* Mn2CoRu in F-43m, no. 216: r²SCAN net magnetization 0.66 μ_B/atom
* Hf5TiC5 in C2/m, no. 12, F interstitial defect: r²SCAN interstitial fluorine binding energy 4.37 eV, partial atomic volume of a single added F atom 1.9 Å3, change in the cell's net magnetic moment due to a single fluorine interstitial 0.00 μB
* eta-Ta2N3, C interstitial defect: r²SCAN interstitial carbon binding energy -3.08 eV, partial atomic volume of a single added C atom 11.2 Å3, change in the cell's net magnetic moment due to a single carbon interstitial 0.00 μB
* LaPtO3 in P21/c, no. 14: r²SCAN ρ 9.34 g/cc, E_hull (compound itself excluded from the hull) 50 meV per atom, cohesive energy 5.82 eV/atom
* BaGe (barium monogermanide) in Cmcm, no. 63: r²SCAN atomic volume 33.1 Å3/atom [experiment: volume 32.45 Å³/atom (diffraction)]
* Fe8Co in R-3, no. 148: r²SCAN maximum local magnetic moment 2.82 μB, magnetization 2.56 T, magnitude of the spin polarization at the Fermi level 64 %, energetic preference for ferromagnetism over the lowest-lying alternative ordering 279 meV per magnetic atom
* SrSmAl3O7 in Cmm2, no. 35: r²SCAN rigidity modulus 60 GPa, Young's modulus (Y) 155 GPa
* AgCu2TaSe4 in P-42m, no. 111: r²SCAN Eb (hydrogenic donor) 381.5 meV, effective donor Bohr radius aD 3.0 Å, total (electronic + ionic) dielectric constant ε0 for screening of a point charge 6.3